Calculated properties

Q: What does DFT-PBE give for Cd3Se2Te (P3m1)?
A: The volume is 31.9 Å³/atom.

Task: estimate the rev-vdW-DF2 result for a freestanding sheet of BN (Fmm2, orthorhombic) (2-layer).
Answer: E_vac − E_CBM 1.83 eV
In experiments on BN (cubic, F-43m), the electron affinity is -0.3 eV.

Task: estimate the HSE06@PBE result for CdZn2TeSe2 (P3m1).
Answer: computed band gap E_g 1.16 eV

Q: What does DFT-PBE give for a (100) slab of FeMgF4 (Cmmm, orthorhombic) (slab thickness = 10.0 Å)?
A: The magnetization M is 0.67 Bohr magnetons per atom.

Q: What does DFT-PBE give for a neutral B vacancy in AlBN2 (R3m, rhombohedral) (periodic cell with 28 atoms)?
A: The total spin magnetic moment of the cell is 3 μB and the largest atomic spin magnetic moment is 0.349 μB.

Q: What does DFT (r2SCAN) give for a neutral Ti vacancy (site 2 of 2) in Ti2SiGe (Pmmm, orthorhombic) ((100) biaxial strain ε = -1.2% (indexed on the ordered crystal's axes), 32 atoms per cell)?
A: The near-Fermi-level density of states (DOS, window half-width ≈ 0.4 eV) is 0.609 states/eV per atom.

Task: estimate the HSE06@PBE result for the (11-20) surface of GaAl3N4 (P3m1) (6.3 Å film).
Answer: computed band gap E_g 3.68 eV
In experiments on Al0.75Ga0.25N (alloy, wurtzite, P63mc), the band gap is 5.25 eV (film, 300 K, deep-UV photoluminescence).

Q: What does PBE+D3(BJ) give for a freestanding sheet of WSSe (R3m, rhombohedral) (2-layer) (remark: doubtful)?
A: The VBM depth below vacuum is 5.60 eV.

Q: What does DFT-PBE give for an In substitutional on Zn in β-brass (ZnCu) (substituted fraction x = 1/16)?
A: The near-Fermi-level density of states (DOS, window half-width ≈ 0.4 eV) is 0.257 states/eV per atom.

Q: What does DFT-PBE give for the (001) surface of B20 RuGe (P213) (7.3 Å film)?
A: The electron work function is 4.60 eV.

Q: What does HSE06+D3(BJ) give for hexagonal ZnSe?
A: The computed E_g (direct) is 2.578 eV.
In experiments on it, the band gap is 2.8 eV (wurtzite, 0 K, direct).

Q: What does DFT-PBEsol give for a (001) slab of HfSrO3 (Pnma, orthorhombic) (slab thickness = 5.7 Å)?
A: The ⟨d_NN⟩ is 2.061 Å, the vertical distance between the film's topmost and bottommost nuclei is 4.699 Å and the min. internuclear distance is 1.925 Å.

Task: estimate the r2SCAN+D3(BJ)-ATM result for a neutral N vacancy (site 3 of 8) in Sn2Si3GeN8 (Pm) (28-atom cell) (remark: doubtful).
Answer: total spin magnetic moment of the cell 0.500 μB and largest atomic spin magnetic moment 0.057 μB

Q: What does DFT (r2SCAN) give for a neutral Si-on-C antisite defect in 3C-SiC (F-43m, cubic) (periodic cell with 54 atoms)?
A: The computed largest energy gap near the Fermi level is 0.980 eV and the computed E_gap (HOMO-LUMO) is 0.980 eV.
In experiments on undoped SiC (3C, F-43m), the band gap is 2.2 eV (bulk).

Q: What does DFT (r2SCAN) give for a Br substitutional on I in zincblende CuI (substituted fraction x = 1/16)?
A: The energy of substitution is -0.17 eV.

Task: estimate the MEAM (force field) result for a (100) slab of Cu2Pt (I4/mmm, tetragonal) (slab thickness = 4.1 Å).
Answer: specific surface energy 1.68 J m⁻²